First-principles data

According to r2SCAN+rVV10, ordered In₀.₅Ga₀.₂₅Al₀.₂₅As (P4̄2m) has a volume per atom of 25 Å³/atom.
According to DFT (PBEsol), beryllium carbide (Be₂C) (Fm3̄m) (pressurized to 5 GPa) has a volume per atom of 7 Å³/atom. Experiment gives Be2C (Fm-3m) at ambient pressure a volume of 6.77 Å³/atom (diffraction).
At the PET-OMAD-S (machine-learned potential) level, ordered CdSe₀.₂₅S₀.₇₅ (P4̄3m) shows a volume per atom of 26 Å³/atom.
According to DFT (PBEsol), cubic Li₂S has a volume per atom of 15 Å³/atom. In the lab, Li2S (Fm-3m) shows a volume of 15.62 Å³/atom (diffraction).
At the DFT (r2SCAN) level, intermetallic Au₂CuIn (P6̄m2) shows a volume per atom of 18 Å³/atom.
According to DFT (PBEsol), B2 LiAg has a volume per atom of 15 Å³/atom. Experimentally, LiAg (Pm-3m) has a volume of 15.90 Å³/atom (diffraction).
According to DFT (LDA), SiSe₂ (P3₂21) has a volume per atom of 24 Å³/atom. As measured, SiSe2 (Ibam) has a volume of 28.25 Å³/atom (diffraction).
At the DFT (PBEsol) level, L10 TiAl (ε_[110] = -2.4%, uniaxial) shows a volume per atom of 16 Å³/atom.
At the DFT (PBE) level, löllingite-type RuAs₂ shows a volume per atom of 17 Å³/atom. Experiment gives it a volume of 16.61 Å³/atom (diffraction).
At the DFT (r2SCAN) level, CuAl2-type AgIn₂ (+1% biaxial strain parallel to (001)) shows a volume per atom of 23 Å³/atom. In the lab, unstrained AgIn2 (I4/mcm) shows a volume of 22.17 Å³/atom (diffraction).
According to DFT (PBEsol), TiSiC₂ (P3m1) has a volume per atom of 11 Å³/atom.
At the DFT (PBEsol) level, ZnTe (F-43m) (+0.8% biaxial strain in the (001) plane) shows a volume per atom of 28 Å³/atom. Measurements on unstrained ZnTe (F-43m) find a volume of 28.22 Å³/atom (diffraction).
At the DFT (PBE) level, intermetallic MoRu₂Al (P4/mmm) shows a volume per atom of 14 Å³/atom.
At the GFN1-xTB (tight binding) level, InAl2PAs2 (P3m1) shows a volume per atom of 23 Å³/atom.
At the DFT (PBEsol) level, beta-Sn (I4₁/amd) (+1.5% biaxial strain parallel to (001)) shows a volume per atom of 27 Å³/atom. As measured, unstrained Sn (I41/amd) has a volume of 27.06 Å³/atom (298 K, diffraction).
According to PET-MAD-S 1.6 (machine-learned potential), wurtzite GaN (P6₃mc) (-2.25% biaxial strain parallel to (0001)) has a volume per atom of 11 Å³/atom. Measurements on unstrained GaN (P63mc) find a volume of 11.52 Å³/atom (diffraction).
At the DFT (r2SCAN) level, L12 ScPd3 (Pm-3m) shows a volume per atom of 16 Å³/atom. Experimentally, it has a volume of 15.79 Å³/atom (diffraction).
According to rigid-ion Morse (force field), B4 ZnO (-2.4% biaxial strain parallel to (0001)) has a volume per atom of 11 Å³/atom. When unstrained ZnO (P63mc) is measured, the volume is 11.90 Å³/atom (298 K, diffraction).
At the DFT (PBE) level, hafnium titanium boride (HfTi₂B₆) (R3̄m) shows a volume per atom of 9 Å³/atom.
At the DFT (PBE) level, rock-salt ScN (Fm-3m) shows a volume per atom of 11 Å³/atom. As measured, ScN (Fm-3m) has a volume of 11.39 Å³/atom (diffraction).
At the DFT (PBEsol) level, Ir2CuAl (P3m1) shows a volume per atom of 13 Å³/atom.
According to PET-MAD-S 1.6+D3(BJ) (machine-learned potential), CuAu-ordered Ga2PAs (P-4m2) (+0.75% biaxial strain in the (001) plane) has a volume per atom of 21 Å³/atom.
According to DFT (r2SCAN), intermetallic InPd (P6̄m2) has a volume per atom of 18 Å³/atom.
At the DFT (PBEsol) level, intermetallic AlAg (R3̄m) shows a volume per atom of 16 Å³/atom.
At the PET-OMAD-S (machine-learned potential) level, Hf₄C₃N (Pm3̄m) shows a volume per atom of 12 Å³/atom.
At the GFN1-xTB (tight binding) level, lonsdaleite (C) (P6₃/mmc) shows a volume per atom of 6 Å³/atom. When C (P63/mmc) is measured, the volume is 5.66 Å³/atom (diffraction).
According to DFT (PBEsol), ordered Mg₀.₅Zn₀.₅O (P3m1) (-0.75% biaxial strain parallel to (0001)) has a volume per atom of 12 Å³/atom.
At the PET-OMat-S (machine-learned potential) level, yttrium phosphide (YP) (Fm3̄m) shows a volume per atom of 23 Å³/atom. When it is measured, the volume is 22.69 Å³/atom (diffraction).
At the DFT (PBEsol) level, AlBPSb (P3m1) shows a volume per atom of 19 Å³/atom.
At the PET-OMat-S (machine-learned potential) level, CaCu5-type YCu₅ (P6/mmm) shows a volume per atom of 15 Å³/atom. Experimentally, YCu5 (P6/mmm) has a volume of 14.81 Å³/atom (diffraction).
According to PET-OMAD-S (machine-learned potential), bcc K has a volume per atom of 71 Å³/atom. When it is measured, the volume is 75.62 Å³/atom (diffraction).
According to DFT (r2SCAN), ZrNbCN (I4₁md) has a volume per atom of 12 Å³/atom.